Calculated properties

Cd$_8$S$_5$SeTe$_2$ (space group Pmm2, orthorhombic), Mn$_\text{Cd}$ defect (site 1 of 6), 1 out of 16 by r2SCAN+rVV10 → net spin magnetization integrated over the cell 5 Bohr magnetons, largest local spin magnetic moment μ$_{spin}$ 4.373 Bohr magnetons
KO$_2$Cl (space group Cmcm, orthorhombic), Se$_\text{Cl}$ defect, 1 out of 8 by OFR2 → calculated gap between the highest occupied and lowest unoccupied levels 0.774 eV
TaNbWAl$_9$ (space group Fmm2, orthorhombic), Zn$_\text{Al}$ defect (next to 8 Al, 2 Nb, 1 Ta and 1 W), 1 out of 27 by PBEsol → ΔE$_{sub}$ -0.1 eV
PdAu$_7$Ag$_4$ (space group P$\bar{1}$, triclinic), V$_\text{Ag}^{0}$ defect (next to 3 Ag and 9 Au), 24-atom supercell, referenced to the pure elements by PET-MAD-S 1.6 (machine-learned potential) → E$_{form}$ 0.7 eV
Zn$_4$B$_6$O$_{13}$ (space group I$\bar{4}$3m, cubic), Cu$_\text{Zn}$ defect, 1 out of 8 by PBEsol → net spin magnetization integrated over the cell 1 Bohr magnetons, largest local spin magnetic moment μ$_{spin}$ 0.626 Bohr magnetons
wurtz-stannite Ag$_2$CdGeS$_4$, Sn$_\text{Ge}$ defect, 1 out of 4 by r2SCAN → ΔE$_{sub}$ -0.1 eV
L12 NbRh$_3$ by mBEEF → D(E) averaged from about 0.4 eV below to about 0.4 eV above E$_F$ 0.509 states/eV per atom
BaH$_2$TeO$_2$F$_4$ (100) (space group Pmn2$_1$, orthorhombic), 16.4 Å thick film by HISS → calculated band gap E$_g$ 7.1 eV; vs lab value: bulk BaH2TeO2F4 (Pmn21): optical gap 5.9 eV
BaLaMn2S5 (space group P4/mmm) by HSEsol (remark: not the ground state) → largest local spin magnetic moment μ$_{spin}$ 4.192 Bohr magnetons
VMn$_2$As (space group Fm$\bar{3}$m, cubic) by PET-OMat-S (machine-learned potential) → volume 12 Å3/atom
LaGe$_2$TaO$_8$ (space group I$\bar{4}$, tetragonal), Al$_\text{Ge}$ defect (site 1 of 2), 1 out of 4 by r2SCAN → lattice parameter a 4.935 Å, c-axis length 11.08 Å, average nearest-neighbor distance at the 4-coordinate dopant site 1.794 Å, atomic volume change ΔΩ/Ω$_0$ -0.570 %
Pt$_5$Au (space group P4/mmm, tetragonal), Ni$_\text{Pt}$ defect (site 3 of 3), x_Ni = 20% by r2SCAN → D(E) averaged from about 0.4 eV below to about 0.4 eV above E$_F$ 0.981 states/eV per atom, degree of spin polarisation around E$_F$ -24.84 %, largest local spin magnetic moment μ$_{spin}$ 1.064 Bohr magnetons
RbNa$_2$Au$_3$Sb$_2$ (space group R$\bar{3}$m, rhombohedral) by r2SCAN → volume 27 Å3/atom
tetragonal cesium pertechnetate (001), 10.4 Å thick film by PBEsol → surface energy σ 0.1 J m⁻²
InBP$_2$ (space group R3m, rhombohedral) by HSE06 → calculated smallest valence-to-conduction band gap at the same k-point 0.518 eV
ScIrBi (space group F$\bar{4}$3m, cubic) by LDA (remark: without LO-TO splitting) → highest optical phonon frequency at Γ 202 1/cm
Ir$_5$CoAl$_4$ (110) (space group P4/mmm, tetragonal), 4.2 Å thick film by PBEsol → D(E) averaged from about 0.2 eV below to about 0.2 eV above E$_F$ 0.927 states/eV per atom, degree of spin polarisation around E$_F$ -21.52 %, largest local spin magnetic moment μ$_{spin}$ 1.751 Bohr magnetons
SrCaNI (space group R3m, rhombohedral), V$_\text{Sr}^{0}$ defect, 28-atom supercell, referenced to the pure elements by r2SCAN+rVV10 → E$_{form}$ 4.7 eV
CsKZnSn (010) (space group Ama2, orthorhombic), 12.3 Å thick film by HSE06 → electron affinity 2.3 eV
LaIr$_2$GeSi (space group I4mm, tetragonal), V$_\text{Ge}^{0}$ defect, 25-atom supercell, referenced to the pure elements by HSE06 (remark: doubtful: it includes the strain energy of another functional's geometry) → E$_{form}$ 3.2 eV
NaReF$_6$ (001) (space group Fm$\bar{3}$m, cubic), 4.2 Å thick film by LDA → D(E) averaged from about 0.2 eV below to about 0.2 eV above E$_F$ 0.806 states/eV per atom, degree of spin polarisation around E$_F$ 100 %, largest local spin magnetic moment μ$_{spin}$ 1.430 Bohr magnetons
WAl (space group Fd-3m), (111) surface, 10.8 Å film by PBEsol → work function Φ 4.6 eV
LaAuO (101) (space group P4/nmm, tetragonal), 7.0 Å thick film by MS-PBEl (remark: doubtful: it includes the strain energy of another functional's geometry) → surface energy σ 0.5 J m⁻²
KNaRu2O6 (space group C2/c), Ba substituting for K, 1 in 4 by r2SCAN (remark: not the ground state) → ΔE$_{sub}$ -2.3 eV
Mg3Sc4Rh (space group P4/mmm), (110) surface, 9.2 Å film by HSE06 → D(E) averaged from about 0.2 eV below to about 0.2 eV above E$_F$ 0.575 states/eV per atom, largest local spin magnetic moment μ$_{spin}$ 0.418 Bohr magnetons
Tl$_2$ZnSnSe$_4$ (space group I$\bar{4}$2m, tetragonal), Bi$_\text{Zn}$ defect, 1 out of 4 by r2SCAN → lattice parameter a 8.212 Å, c-axis length 6.784 Å, average nearest-neighbor distance at the 4-coordinate dopant site 2.840 Å, atomic volume change ΔΩ/Ω$_0$ 3.131 %
Sr$_2$Au$_3$Al$_6$ (space group P$\bar{6}$2m, hexagonal) by PET-OMAD-S (machine-learned potential) → formation energy per atom -0.5 eV atom⁻¹
fergusonite gadolinium niobate by HSE06 → calculated band gap E$_g$ 5.1 eV; vs lab value: optical gap 4.93 eV (from a fit that allows for excitons, at an unstated temperature, by diffuse reflectance, on a powder)
Na$_2$CaPbCl$_6$ (space group R3, rhombohedral), Se$_\text{Cl}$ defect (site 2 of 2), 1 out of 18 by SOGGA11 (remark: doubtful: it includes the strain energy of another functional's geometry) → ΔE$_{sub}$ 3.0 eV
W3Mo3RuIr (space group R3), Cu substituting for Ir, 1 in 4 by HSE06 → D(E) averaged from about 0.4 eV below to about 0.4 eV above E$_F$ 0.746 states/eV per atom
W$_2$TiMoTe$_8$ (space group P3m1, trigonal) by OFR2 → D(E) averaged from about 0.4 eV below to about 0.4 eV above E$_F$ 0.262 states/eV per atom
Co$_5$Ge$_3$ (space group P6$_3$/mcm, hexagonal) by r2SCAN+rVV10 → net spin moment 0.7 μB per atom